Computed values

copper gallium disulfide (P3m1, no. 156) was studied in r2SCAN (remark: doubtful: it includes the strain energy of another functional's geometry), where its formation energy equals -0.61 eV/atom. ilmenite potassium metaantimonate was studied in PBEsol, where its volume equals 15.5 Å³/atom. When it is measured, the volume is 15.11 Å³/atom (diffraction). Within rVV10, manganese dichloride (C2/m, no. 12) is found to have a volume of 22.7 Å³/atom. ordered Ba<sub>0.75</sub>Sr<sub>0.25</sub>Te (Pm-3m, no. 221) was studied in r2SCAN, where its electron effective mass equals 0.38 m_e. LaPb<sub>3</sub> (Pm-3m, no. 221) was studied in MACE-MPA-0 (machine-learned potential), where its longitudinal speed of sound in a polycrystal equals 2.708 km/s, its transverse speed of sound in a polycrystal equals 1.373 km/s and its elastic Debye temperature equals 146.7 K. Within PW91, PdPt<sub>3</sub> (P4/mmm, no. 123) is found to have a volume of 15.6 Å³/atom. CuZnTe2 (Pmc21) was studied in PBE, where its density of states within about 0.2 eV of the Fermi level equals 0.579 states/eV per atom. GeSi3 (P3m1) (-2% biaxial strain in the (10-10) plane) was studied in LDA, where its energy relative to the unstrained cell equals 11.31 meV/atom and its mean in-plane stress, positive in tension equals -4.413 GPa. Within PBEsol, Sn2SbIn (Fm-3m) (remark: doubtful: it includes the strain energy of another functional's geometry) is found to have a formation energy of 0.09 eV/atom. Within r²SCAN+D3(BJ), Cu<sub>2</sub>Sb<sub>3</sub>Sn (Amm2, no. 38) (at 1.5 GPa) is found to have a calculated band gap of 0.00 eV. Within MACE-MPA-0 (machine-learned potential), In<sub>3</sub>P<sub>2</sub>As (P3m1, no. 156) (remark: without LO-TO splitting) is found to have a highest zone-center phonon of 322 cm-1. Within LDA, YGa<sub>2</sub>AlAs<sub>4</sub> (Pm, no. 6) is found to have an electron effective mass of 0.08 m_e. Within PBEsol, ZnSnPbCl6 (P312) (on the lattice of CdSnPbCl6) is found to have a mean distance to the nearest neighbour of 2.614 Å and a mean distance from the Zn site to its 6 nearest neighbours of 2.530 Å. CoNiCu<sub>2</sub> (P4mm, no. 99) (under biaxial strain of -3.6% in the (001) plane) was studied in PET-OMat-S (machine-learned potential), where its volume equals 11.0 Å³/atom. CuRu (Pm-3m, no. 221) (cell parameters taken from TiRu) was studied in AM05, where its density of states within about 0.2 eV of the Fermi level equals 1.481 states/eV per atom, its mean Fermi velocity equals 3.319 10⁵ m/s and its largest spin moment on one atom equals 0.000 μB. Within PET-OMat-S (machine-learned potential), ordered W<sub>0.75</sub>Mo<sub>0.25</sub>O<sub>3</sub> (Pmm2, no. 25) (remark: without LO-TO splitting) is found to have a highest zone-center phonon of 988 cm-1. LaLuO3 (P3m1) was studied in MACE-MPA-0 (machine-learned potential), where its volume equals 14.7 Å³/atom. Within PBE0@PBE, AgAlO2 (P63/mmc) (+4.5% biaxial strain in the (0001) plane, other dimensions held) is found to have a calculated smallest direct gap of 4.855 eV. Within PBE, ordered Hg<sub>0.25</sub>Mg<sub>0.75</sub>S (Cm, no. 8) is found to have a volume of 24.0 Å³/atom. Within vdW-DF-cx, WMoN2 (Pmm2) (remark: without LO-TO splitting) is found to have a highest zone-center phonon of 588 cm-1. LaYTi2O6 (P4/mmm) was studied in LDA, where its density of states within about 0.2 eV of the Fermi level equals 0.365 states/eV per atom. Within PBE+D3(BJ), rock-salt tin antimonide ((001) plane strained biaxially by +2.4%, remaining dimensions unchanged) is found to have a density of states within about 0.2 eV of the Fermi level of 0.487 states/eV per atom, a mean Fermi velocity of 12.78 10⁵ m/s, an energy relative to the unstrained cell of 15.07 meV/atom and a mean in-plane stress, positive in tension of 3.194 GPa. AlB<sub>3</sub>N<sub>4</sub> (P-6m2, no. 187) (at 2 GPa) was studied in GFN1-xTB (tight binding), where its volume equals 10.8 Å³/atom. Ti2CoAl (P4/mmm) was studied in MACE-MPA-0 (machine-learned potential), where its formation energy equals -0.30 eV/atom. ordered Co<sub>2</sub>Si<sub>0.25</sub>Ge<sub>0.75</sub> (P-6m2, no. 187) (at 5 GPa) was studied in PBEsol, where its volume equals 10.7 Å³/atom. Within r2SCAN, K<sub>4</sub>GeCS<sub>6</sub> (P-62m, no. 189) is found to have a lowest optical phonon at the zone centre (negative if imaginary) of 20.75 cm⁻¹, a mean electronic relative permittivity of 3.254 and a long-wavelength refractive index (mean over directions) of 1.804. Within PBEsol, rock-salt AlAs (Fm-3m) (+3% biaxial strain in the (001) plane, other dimensions held) is found to have a density of states within about 0.2 eV of the Fermi level of 0.430 states/eV per atom, a mean Fermi velocity of 7.263 10⁵ m/s, an energy relative to the unstrained cell of 20.94 meV/atom and a mean in-plane stress, positive in tension of 5.594 GPa. Within PBEsol, In<sub>2</sub>AlGaO<sub>6</sub> (R3, no. 146) (under +0.75% shear between [1-100] and [0001]) is found to have an energy relative to the unstrained cell of 0.144 meV/atom and a shear stress of 0.578 GPa. Within HSE06@PBE, NaMgLaMoO<sub>6</sub> (F-43m, no. 216) is found to have a calculated smallest direct gap of 3.799 eV. HfVN<sub>2</sub> (Pmmn, no. 59) was studied in vdW-DF-C09, where its volume equals 10.0 Å³/atom. Zr3HfO8 (Pmm2) (+2% uniaxial strain along [001]) was studied in rSCAN, where its calculated band gap equals 4.73 eV. Within PBE, FeCo<sub>3</sub> (C2/m, no. 12) is found to have a formation energy of 0.02 eV/atom.